Computed values

* cubic Rb₃Bi (Fm3̄m), +0.75% [111] uniaxial strain: PBE+D3 strain energy per atom 0.145 meV atom⁻¹, axial stress under uniaxial loading (tensile positive) 0.147 GPa
* InAl₄N₅ (R3m): GGA-PBEsol volume per atom 11 Å^3/atom
* TiSiO₄ (P2₁/c): TASK electron effective mass 1.63 m_0
* TiSi (Pm3̄m), at 1.5 gigapascals: GGA-PBE volume per atom 15 Å^3/atom
* CsRbMnCl₄ (I4mm), FM ordering: GGA-PBE (remark: doubtful) electron effective mass 1.54 m_0
* GaAl₅Sb₃As₃ (P3m1): GGA-PBEsol calculated VBM–CBM gap 0.0 eV
* GeSi₅N₈ (I4̄), -0.75% [110] uniaxial strain: RPBE calculated VBM–CBM gap 3.8 eV
* SnSi₃C₄ (P4̄3m), -1.6% [111] uniaxial strain: MACE-MPA-0 (machine-learned potential) strain energy per atom 3.296 meV atom⁻¹, axial stress under uniaxial loading (tensile positive) -5.598 GPa
* ZnTiO₃ (C2/m): PBE+D3(BJ) (remark: doubtful) electron effective mass 2.75 m_0
* Tl2La2Sb2O (Imm2): GGA-PBE formation energy -1.1 eV atom⁻¹
* Zn₂SeTe (P3m1), +3% [0001] uniaxial strain: PBE+D3(BJ) calculated minimum vertical band gap 0.433 eV; vs lab value: unstrained ZnSe0.5Te0.5 (alloy, F-43m): band gap = 2.12 eV
* Ta2Nb5C7 (C2/m): GGA-PBE DOS within ~0.4 eV of EF 0.352 states/eV per atom
* Cu2NI (I-4m2), at 8 GPa: LDA volume change -7.181 %
* LiBGeO4 (I-4), +2.4% biaxial strain in the (001) plane: r2SCAN+D3(BJ) volume per atom 10 Å^3/atom; vs lab value: unstrained LiBGeO4 (I-4): volume = 9.99 Å³/atom (diffraction)
* WSnS₃Se (Pm): PBE+D3(BJ) average distance from the Sn site to its 6 nearest neighbors 2.720 angstrom
* GaTaTe4 (P2/m), on the lattice of GaVTe4: LDA DOS within ~0.4 eV of EF 0.457 states/eV per atom
* Sb₃AgSn (Cm): SCAN DOS within ~0.2 eV of EF 0.463 states/eV per atom
* Si₂C (P3m1): MACE-MPA-0 (machine-learned potential) formation energy 0.1 eV atom⁻¹
* PbMgSe₂ (Cm): r2SCAN+rVV10 directionally averaged hole effective mass (harmonic mean) 0.183 m_0
* MnFeCo₃Pd₃ (Pmmm), under +3% shear between [100] and [001]: optB88-vdW net magnetic moment μ 1.4 μ_B/atom
* LiAuO (Fddd): HSE06@PBE calculated VBM–CBM gap 1.4 eV
* BaAg2GeS4 (I-42m), +2% biaxial strain in the (001) plane: PET-OMat-S+D3(BJ) (machine-learned potential) strain energy per atom 5.385 meV atom⁻¹, mean in-plane stress σ∥ (positive = tensile) 1.883 GPa
* Ta₃Nb₅N₈ (P3m1): PET-OMAD-S (machine-learned potential) volume per atom 11 Å^3/atom
* W₄FeNiB₄ (C2/m): revPBE DOS within ~0.2 eV of EF 0.406 states/eV per atom
* In₄TeSeS₂ (P3m1): PET-OMat-S+D3(BJ) (machine-learned potential) min. optical phonon freq. at Γ (imag. as negative) 13.49 cm-1
* Sc₅GaN₆ (P3̄m1): GGA-PBEsol formation energy -1.7 eV atom⁻¹
* CO₂ (P6₃22): GGA-PBE min. optical phonon freq. at Γ (imag. as negative) -292.1 cm-1, mean clamped-ion dielectric constant 3.076, long-wavelength index of refraction (isotropic average) 1.754, birefringence (ne − no) 0.065; vs lab value: CO2 (solid, Pa-3): refractive index = 1.41 (at 589 nm)
* fluorite-type BaCl₂: GW (G0W0 from PBE) calculated VBM–CBM gap 7.7 eV
* Pt3TeS2Se3, sheet, -1% biaxial strain in its plane: PBE0@PBE calculated minimum vertical band gap 2.755 eV
* Li3Ag (Fm-3m): GGA-PBEsol theoretical density 3.305 g/cm^3, ⟨dNN⟩ 2.759 angstrom, cell length a 6.371 angstrom, average distance from the Ag site to its 8 nearest neighbors 2.759 angstrom; vs lab value: a = 6.515 Å (X-ray powder diffraction)
* HfTiSO (P3m1), same cell size and shape as HfZrSO: GGA-PBEsol calculated VBM–CBM gap 0.0 eV
* 4H-SiC, under +2.4% shear between [112̄0] and [11̄00]: GGA-PBEsol (remark: without LO-TO splitting) maximum zone-center phonon frequency (no LO-TO splitting) 906 cm-1; vs lab value: unstrained SiC (3-layer polytype, F-43m): highest zone-centre phonon = 795 cm⁻¹ (Raman)